Calculated properties

DFT-r2SCAN predicts that Ti$_{20}$Ga$_7$Sn$_8$ in Cmcm, #63 has a D$_{calc}$ of 6.46 g/cc, an E$_{compound}$ − E$_{competing}$ phases of 24 meV per atom, a cohesion energy of 4.46 eV atom⁻¹ and an electronic DOS g(E$_F$) of 0.53 per eV per atom.

DFT-HSE06 predicts that raspite (PbWO$_4$) in P2$_1$/c, #14 has a calculated band gap of 3.93 eV. Experimentally, it has an optical gap of 3.75 eV (6 K, exciton band from reflectance with Kramers-Kronig analysis).

DFT-r2SCAN gives Hg$_2$Nb$_2$O$_7$ pyrochlore a volume of 13.1 A^3/atom.

DFT-r2SCAN predicts that Mn$_2$Si in P6$_3$/mmc, #194 has a formation energy from the elements of -0.26 eV atom⁻¹.

DFT-r2SCAN predicts that KInZr2Te4 in R-3m has a formation energy from the elements of -0.93 eV atom⁻¹.

r2SCAN+rVV10 gives CsSi17P3 in Pmmn a D$_{calc}$ of 2.59 g/cc, an E$_{compound}$ − E$_{competing}$ phases of 13 meV per atom and a cohesion energy of 4.57 eV atom⁻¹.

DFT-r2SCAN gives the (01-12) surface of Ba3Ge2Te6 in R-3c (remark: perhaps lowered by a distortion) a surface energy of 0.24 J/m².

r2SCAN+rVV10 predicts that Mg$_2$SnTe$_2$I$_2$ in R-3m, #166 has a shear modulus of 14 GPa and a Young's modulus (Y) of 36 GPa.

DFT-r2SCAN predicts that LaNi$_2$Rh$_3$ in P6/mmm, #191 has a shear modulus of 74 GPa and a Young's modulus (Y) of 194 GPa.

DFT-HSE06 gives TlMg$_5$RhSn$_{11}$O$_{30}$ in Cm, #8 a calculated band gap of 1.87 eV.

DFT-HSE06 predicts that Cr$_2$TiO$_8$ in P2$_1$3, #198 has a calculated band gap of 3.20 eV.

DFT-r2SCAN predicts that Ru$_4$SeS$_7$ in R3, #146 has a D$_{calc}$ of 6.42 g/cc, an E$_{compound}$ − E$_{competing}$ phases of 17 meV per atom and a cohesion energy of 4.68 eV atom⁻¹.

DFT-r2SCAN gives a (210)-oriented surface of TiMo in Pm-3m, #221 a surface energy of 2.28 J/m².

DFT-HSE06 gives MgZn$_4$O$_5$ in I-4m2, #119 a volume of 11.9 A^3/atom.

DFT-r2SCAN gives a (210)-oriented surface of MgAgIn in F-43m, #216 a workfunction of 3.95 eV.

DFT-r2SCAN gives chlorargyrite (AgCl) a D$_{calc}$ of 5.58 g/cc and a cohesion energy of 2.71 eV atom⁻¹. Measurements on it find a density of 5.56 g/cm³ (single crystal, 293 K) and a cohesive energy of 545 kJ/mol (heats of formation).

r2SCAN+rVV10 gives a (010)-oriented surface of Lu$_2$HfSnS$_6$ in Pmc2$_1$, #26 an ionization potential (IP) of 5.99 eV.

DFT-r2SCAN predicts that MnTa3O6 in Immm has a net magnetic moment μ of 0.00 μ_B/atom.

DFT-r2SCAN gives Sr2LaV2O7 in P21/m a formation energy from the elements of -3.16 eV atom⁻¹.

r2SCAN, without spin-orbit coupling, over all directions gives Pb$_{16}$HgZr$_{15}$O$_{48}$ in P1, #1 an electron effective mass of 17.94 m0.

DFT-r2SCAN gives CsOs$_{16}$Si$_{14}$Sb$_2$ in I4/mmm, #139 a formation energy from the elements of -0.30 eV atom⁻¹.

r2SCAN+U+rVV10 gives NaAgNi$_2$V$_2$O$_8$ in P-1, #2 a volume of 13.3 A^3/atom.

r2SCAN+rVV10 predicts that Hf$_2$In$_2$N in P6$_3$/mmc, #194 has a net magnetic moment μ of 0.00 μ_B/atom.

DFT-r2SCAN predicts that a (12-32)-oriented surface of SrCu$_6$HgIn$_6$O$_{14}$ in R-3, #148 has an ionization potential (IP) of 4.76 eV.

the study of doping limits (r2SCAN+rVV10, against HSE06's band edges) predicts that ZnAlPSe in Pmn21 has a p-type pinning energy relative to the VBM of 0.61 eV.

r2SCAN+rVV10 predicts that a (10-1)-oriented surface of La$_{16}$Ga$_8$AsN$_{23}$ in P2, #3 (remark: from the mean of two faces 0.4 eV apart) has a depth of the valence band maximum below the vacuum level in semilocal DFT of 3.68 eV and a CBM depth below vacuum (semi-local functional) of 2.18 eV.

DFT-r2SCAN predicts that CaSmAlSiO$_6$ in R3, #146 has a formation energy from the elements of -3.38 eV atom⁻¹.

r2SCAN+rVV10 gives a (130)-oriented surface of CsCuWTe$_4$ in I-4, #82 a surface energy of 0.27 J/m².

DFT-r2SCAN predicts that VNi2Bi in P4/nmm has a bulk modulus B of 67 GPa.

DFT-r2SCAN predicts that Mn2Co3Ge in Cmmm has a maximum local magnetic moment of 3.30 μ_B, a magnetization of 1.57 T, a magnitude of the spin polarisation P at the Fermi energy of 34 % and a lowest energy among non-FM spin configurations, referenced to FM of 30 meV per magnetic atom.

r2SCANh gives Bi3ThGe5BO18 in P1 a net magnetic moment μ of 0.00 μ_B/atom.

DFT-HSE06 predicts that Gd$_4$VO$_4$Se$_3$ in P2/m, #10 has a calculated band gap of 2.16 eV.